First-principles data

rhombohedral Ag2Cl3 in R-3c by SevenNet-l3i5 (machine-learned potential) -> volume 24.0 Å³ per atom
monoclinic GeNi3PtSi3 in Pm by PBEsol -> volume 12.9 Å³ per atom
orthorhombic BNi in Cmcm, +1.5% [001] uniaxial strain by r2SCAN+rVV10 -> volume 7.9 Å³ per atom; vs experiment: unstrained BNi (Cmcm): volume 8.02 Å³/atom (diffraction)
orthorhombic Mo3ReS8 in Imm2, biaxially strained by -1% in the (001) plane by GFN1-xTB (tight binding) (remark: doubtful: it relaxed to a cell whose proportions differ from the given one's by over 8%) -> volume 17.5 Å³ per atom